First-principles data

compound	space group	system	experimental value	method	remark	result
orthorhombic La2Ir2Zn	Immm, No. 71	-	-	BLYP	doubtful: it includes the strain energy of another functional's geometry	ΔEf -0.80 eV per atom
Tl2NaIrF6	Fm-3m	-	-	DFT (PBEsol)	-	ΔEf -1.82 eV per atom
trigonal NaFeO6Br	P312, No. 149	-	-	GW (G0W0@r²SCAN)	-	theoretical band-gap energy 1.45 eV
monoclinic Cu2CdGeTeSSe2	Cm, No. 8	-	-	HSE06 hybrid DFT	-	average volume per atom 23.8 Å^3/atom
tetragonal BaMnGe	P4/nmm, No. 129	3 GPa	BaMnGe (P4/nmm) at ambient pressure: a = 4.5, c = 7.92 Å (diffraction)	DFT (PBEsol)	-	unit cell dimension a 4.018 Å; c-axis length 8.105 Å; theoretical density 6.723 g/cc; ⟨dNN⟩ 2.679 Å; minimum first-shell coordination distance d_min of Ba 3.178 Å; d_max from Ba to its first coordination shell 3.178 Å
monoclinic LaHTeS	Pm, No. 6	-	-	r2SCAN meta-GGA	-	ΔEf -1.30 eV per atom
tetragonal CrAl3	I4/mmm, No. 139	-	-	HISS	not the ground state	total magnetic moment per atom 0.72 Bohr magnetons per atom
monoclinic CaZnP	C2/m, No. 12	under uniaxial strain of +2% in the [010] direction	-	DFT (PBEsol)	-	average volume per atom 20.6 Å^3/atom
trigonal Sr3Ti2SnO9	P-3m1, No. 164	-	-	DFT (PBEsol)	-	electron effective mass m* 1.16 m_0
orthorhombic MoCuAl	Imma, No. 74	-	-	MACE-MPA-0 (machine-learned potential)	-	average volume per atom 13.6 Å^3/atom
rhombohedral TaW3Mo3Al	R3, No. 146	lattice fixed to that of TaNb3Mo3Al	-	r2SCAN meta-GGA	-	⟨dNN⟩ 2.624 Å; avg. NN distance at the W site (14 neighbors) 2.974 Å
Ca2TaNbO7	Cm	-	-	r²SCAN+D3(BJ)	-	ε(0) 10.0
tetragonal Pt3ZnGa2	P4/mmm, No. 123	-	-	PET-OMat-S (machine-learned potential)	-	average volume per atom 15.1 Å^3/atom
Al8As7Sb	P-4m2	-	-	PET-OMat-S+D3(BJ) (machine-learned potential)	-	lowest optical-branch frequency at the BZ center (negative for an imaginary mode) 71.20 cm-1; direction-averaged lattice contribution to the thermal conductivity at room temperature 40.59 W m⁻¹ K⁻¹; κL (⊥ c, 300 K) 41.67 W m⁻¹ K⁻¹; c-axis κ_lat at room temperature 38.42 W m⁻¹ K⁻¹; direction-averaged lattice contribution to the thermal conductivity at room temperature with every element isotopically pure 40.92 W m⁻¹ K⁻¹
15R-zinc monosulfide	-	+1.6% biaxial strain in (0001), no Poisson relaxation	unstrained ZnS (F-43m): highest zone-centre phonon 277 cm⁻¹ (Raman scattering at room temperature)	DFT (PBEsol)	without LO-TO splitting	highest-frequency Γ mode without LO–TO splitting 327 cm-1
monoclinic ordered Ta0.5Nb0.5Co5	C2/m, No. 12	-	-	r2SCAN meta-GGA	-	average volume per atom 11.7 Å^3/atom
tetragonal PdCu	P4/mmm, No. 123	lattice fixed to that of AuCu	-	r2SCAN meta-GGA	without LO-TO splitting	highest-frequency Γ mode without LO–TO splitting 182 cm-1
orthorhombic Ru2PtNi	Pmmm, No. 47	-	-	SG4	-	lowest optical-branch frequency at the BZ center (negative for an imaginary mode) 136.0 cm-1
rhombohedral BaCa8P6	R-3, No. 148	-	-	r2SCAN meta-GGA	-	compression modulus 43 GPa
rhombohedral CdScAsSe	R3m, No. 160	-	-	PET-OMat-S (machine-learned potential)	-	lowest optical-branch frequency at the BZ center (negative for an imaginary mode) 32.99 cm-1
rhombohedral TiInSeS	R3m, No. 160	lattice fixed to that of ZrInSeS	-	vdW-DF	-	D(E) averaged from about 0.2 eV below to about 0.2 eV above EF 0.832 states/eV per atom; average electron speed at the Fermi level 2.609 10⁵ m/s
orthorhombic TaPt2	Immm, No. 71	-	-	HSE06 hybrid DFT	-	D(E) averaged from about 0.2 eV below to about 0.2 eV above EF 0.418 states/eV per atom; average electron speed at the Fermi level 7.433 10⁵ m/s; Voigt–Reuss–Hill shear modulus 116.0 GPa; Young's modulus (Voigt–Reuss–Hill average) 305.8 GPa; Poisson's ratio (Hill) 0.318; longitudinal wave velocity of the polycrystalline aggregate 4.646 km/s
rhombohedral TlYS2	R3m, No. 160	lattice fixed to that of CsYS2	-	DFT-LDA	-	theoretical band-gap energy 1.40 eV
tetragonal Ta2AuZn	P4/mmm, No. 123	-	-	PET-OMat-S (machine-learned potential)	-	compression modulus 168 GPa